Calculated properties

tetragonal BaSr2Pb3O9 (#123) was studied in SevenNet-l3i5 (machine-learned potential), where its mean atomic volume equals 16.1 A^3/atom.
tetragonal RuIr (#123) (+1.5% biaxial strain in the (001) plane) was studied in PW91, where its near-Fermi-level density of states (DOS, window half-width ≈ 0.2 eV) equals 0.991 states/eV per atom, its Fermi-surface average of vF equals 6.507 10⁵ m/s, its E(ε) − E(0) equals 11.11 meV atom⁻¹ and its average in-plane normal stress (+ tensile, − compressive) equals 8.398 GPa.
rhombohedral PbSi4C3Ge2 (#160) was studied in LDA, where its near-Fermi-level density of states (DOS, window half-width ≈ 0.2 eV) equals 0.159 states/eV per atom.
Within GGA-PBEsol, Ru4GeSi3 (R3) (+1.2% biaxial strain in the (11-20) plane) is found to have an E(ε) − E(0) of 4.767 meV atom⁻¹ and an average in-plane normal stress (+ tensile, − compressive) of 4.750 GPa.
Within revTPSS, tetragonal TiNbCu4Al2 (#123) (remark: doubtful: it includes the strain energy of another functional's geometry) is found to have a formation energy of -0.19 eV atom⁻¹.
Within WC, AuAg (Pm-3m) (remark: doubtful) is found to have a Fermi-surface average of vF of 11.48 10⁵ m/s.
An ultrathin sheet of WMoS3Se (+0.8% uniaxial strain in its plane, at right angles to a shortest lattice vector) was studied in GFN1-xTB (tight binding), where its computed direct band gap equals 1.710 eV.
orthorhombic HfTaSi (#38) (-1.5% uniaxial strain along [010]) was studied in GGA-PBE, where its near-Fermi-level density of states (DOS, window half-width ≈ 0.2 eV) equals 0.698 states/eV per atom, its E(ε) − E(0) equals 1.286 meV atom⁻¹ and its uniaxial stress (tension positive) equals -1.717 GPa.
hexagonal LuAl3C3 (#194) was studied in GGA-PBEsol, where its K0 equals 171 GPa.
Within rev-vdW-DF2, GeS (R3m) (-1% biaxial strain in the (0001) plane) (remark: without LO-TO splitting) is found to have a highest-frequency Γ mode without LO–TO splitting of 206 1/cm.
Within GGA-PBE, Cd2Sc2InGaO8 (C2/m) (-3% biaxial strain in the (010) plane) is found to have an electron effective mass of 0.25 mₑ.
FeSiAs (F-43m) was studied in LDA, where its lowest optical phonon frequency at Γ (imaginary shown as negative) equals 233.2 1/cm.
Within GGA-PBE, orthorhombic Ni5Si3 (#65) is found to have a computed bandgap energy of 0.00 eV.
When LaScO3 (Pnma) is measured, the band gap is 6.0 eV (onset of optical conductivity). orthorhombic LaScO3 (#62) was studied in r²SCAN+rVV10, where its computed direct band gap equals 4.561 eV.
Measurements on MgSe (Fm-3m) find a bulk modulus of 62.8 GPa (powder, energy-dispersive X-ray diffraction under pressure). rocksalt MgSe (#225) was studied in GGA-PBEsol, where its K0 equals 65 GPa.
rhombohedral HfZrO4 (#166) was studied in GGA-PBE, where its directional harmonic mean hole mass ⟨1/mh*⟩⁻¹ equals 0.718 mₑ.